Calculated properties

Experimentally, Ag3Sb (Pmmn) has a volume of 19.03 Å³/atom (diffraction).
Task: estimate the MACE-MPA-0 (machine-learned potential) result for Ag<sub>3</sub>Sb (#59).
Answer: volume 20.1 Å³ per atom

Task: estimate the PBEsol result for HfZrMoRh (#99).
Answer: volume 17.4 Å³ per atom

Task: estimate the Stillinger-Weber (force field) result for Cd<sub>2</sub>Hg<sub>2</sub>ZnS<sub>5</sub> (#160) ((0001) biaxial strain, ε = +1.5%).
Answer: volume 24.3 Å³ per atom

Q: What does HSE06 give for CuAgGe<sub>4</sub>P<sub>6</sub> (#8)?
A: The volume is 20.1 Å³ per atom.